Computed values

When MgLa2CrO6 in R-3 (-1.6% biaxial strain in the (0001) plane) is calculated with r²SCAN, the out-of-plane strain ε_⊥ for the (0001) orientation is 1.135 %.
We ran PET-MAD-S 1.6 (machine-learned potential) on Nb4Ru4CN3 in P-1 and found that its aggregate shear-wave velocity V_S is 3.448 km s⁻¹ and its θ_D from the mean sound velocity is 501.0 K.
When TiCoIrAl in P4222 is calculated with r²SCAN, the aggregate shear-wave velocity V_S is 3.188 km s⁻¹ and the θ_D from the mean sound velocity is 444.1 K.
When K5CuBi2 in R-3m is calculated with PBEsol, the computed E_g is 0.35 eV.
We ran LDA on MoNi5Al4 in P4/mmm (+0.5% biaxial strain in the (001) plane) and found that its computed E_g is 0.00 eV.
When CdPb3Zn2O6 in Cmm2 is calculated with rev-vdW-DF2, the average electron effective mass is 0.66 m_0.
When Mg4Sn3GeAs8 in P1 (uniaxial strain ε = +2% along [001]) is calculated with mBEEF, the hole conductivity effective mass (directional harmonic mean) is 0.251 m_0.
When HfTiP in P-62m (+1% uniaxial strain along [11-20]) is calculated with r²SCAN, the DOS within ~0.2 eV of E_F is 0.868 states/eV per atom, the E_strain is 1.190 meV per atom and the tension-positive uniaxial stress is 2.319 GPa.
We ran PET-OMAD-S (machine-learned potential) on Hf4Pt2In5 in P2/m (-0.75% biaxial strain in the (001) plane) and found that its E_strain is 0.350 meV per atom and its average of the two in-plane principal stresses (tension taken as positive) is -0.366 GPa.
When Ag5Al6 in Immm (in the Ir5Al6 lattice) is calculated with LDA, the DOS within ~0.4 eV of E_F is 0.250 states/eV per atom.
We ran r²SCAN on TiVO4 in I41md (+1% uniaxial strain along [100]) and found that its V/N is 10.2 Å^3/atom.
When SnSi2O6 in C222 is calculated with r²SCAN, the V/N is 16.2 Å^3/atom.
We ran HSE06 on chalcopyrite silver indium telluride (under 4 GPa) and found that its a is 6.351 Å, its c lattice constant is 12.50 Å, its mass per unit volume is 6.297 g/cm3, its mean nearest-neighbor separation is 2.728 Å, its shortest center-to-vertex distance in the Ag coordination polyhedron is 2.720 Å and its longest Ag–X distance (X = first-shell neighbor) is 2.720 Å. Experimentally, AgInTe2 (chalcopyrite, I-42d) at ambient pressure has a = 6.42, c = 12.59 Å (298 K) and a density of 6.12 g/cm³ (X-ray).
We ran PET-OMAD-S+D3(BJ) (machine-learned potential) on AgSbS16F6 in C2/c (under 1 GPa) and found that its min. optical phonon freq. at Γ (imag. as negative) is -26.50 cm⁻¹.
We ran rev-vdW-DF2 on GaSCl in P3m1 and found that its ΔE relative to R3m is 1.36 meV per atom.
When Nb2O5 (niobium(V) oxide) in P-1 (under 4 GPa) is calculated with HSE06+D3, the V/N is 12.1 Å^3/atom. In the lab, Nb2O5 (C2/c) at ambient pressure shows a volume of 11.91 Å³/atom (diffraction).
We ran r²SCAN on Ba2OsN2 in I4/mmm (remark: doubtful: it includes the strain energy of another functional's geometry) and found that its formation energy per atom is -0.58 eV per atom.
When MgMnRu2 in R-3m ((0001) in-plane biaxial strain of +3%, no out-of-plane cell relaxation) is calculated with r²SCAN, the net magnetization is 0.00 μB/atom.
When Ti2NbAl9 in C2/m (biaxially strained by +2% in the (001) plane) is calculated with PBEsol, the DOS within ~0.4 eV of E_F is 0.356 states/eV per atom, the E_strain is 9.017 meV per atom and the average of the two in-plane principal stresses (tension taken as positive) is 4.636 GPa.
When MnGeO3 (manganese metagermanate) in R32 is calculated with PBEsol (remark: not the ground state), the DOS within ~0.2 eV of E_F is 0.143 states/eV per atom, the spin polarisation in the vicinity of the Fermi level is 87.39 %, the G_H is 64.39 GPa, the polycrystalline Young's modulus (Hill) is 173.5 GPa, the elastic stiffness constant C11 is 295.1 GPa and the elastic stiffness constant C12 is 178.7 GPa.
We ran r2SCAN+D3(BJ) on C10H10I4N2Zn in P21/c and found that its computed lowest direct bandgap is 1.390 eV.
We ran rVV10 on C8H20AsLiO4 in C2/c (at 9 GPa) and found that its net magnetization is 0.06 μB/atom.
We ran r²SCAN on D0a Cu3Al and found that its V/N is 12.1 Å^3/atom.
We ran r²SCAN on anatase titanium dioxide and found that its computed lowest direct bandgap is 2.822 eV. As measured, TiO2 (I41/amd) has a smallest direct gap of 3.5 eV (anatase).
When KAuCl4 in C2/c (on the lattice of RbAuCl4) is calculated with TPSSh, the computed lowest direct bandgap is 2.912 eV.
When Ga2Te5 (digallium pentatelluride) in Cmc21 is calculated with HSE06+D3, the a is 4.150 Å, the lattice parameter b is 16.18 Å, the c lattice constant is 13.63 Å, the mass per unit volume is 5.642 g/cm3, the mean nearest-neighbor separation is 2.659 Å and the shortest center-to-vertex distance in the Ga coordination polyhedron is 2.567 Å. When Ga2Te5 (tetragonal, I4/m) is measured, the density is 5.85 g/cm³.
We ran r2SCAN+D4 on C6H8I4Hg2N2 in P-1 (at 4 GPa) and found that its computed E_g is 1.87 eV.
When TiMo2S2Se4 in P3m1 is calculated with rev-vdW-DF2, the V/N is 20.5 Å^3/atom.
When MoRu6Co in Cmm2 (uniaxial strain ε = -1.6% along [010]) is calculated with PBEsol, the V/N is 13.1 Å^3/atom.
We ran PBEsol on Ni3Cu5 in P4mm (uniaxial strain ε = -1% along [110]) and found that its DOS within ~0.2 eV of E_F is 0.919 states/eV per atom, its E_strain is 0.694 meV per atom and its tension-positive uniaxial stress is -2.048 GPa.
We ran PBEsol on YPdGa in P-62m (biaxially strained by -2.4% in the (0001) plane) (remark: doubtful) and found that its DOS within ~0.2 eV of E_F is 0.684 states/eV per atom.
When MgSnBi2 in Pmmn is calculated with MACE-MPA-0 (machine-learned potential), the formation energy per atom is -0.03 eV per atom.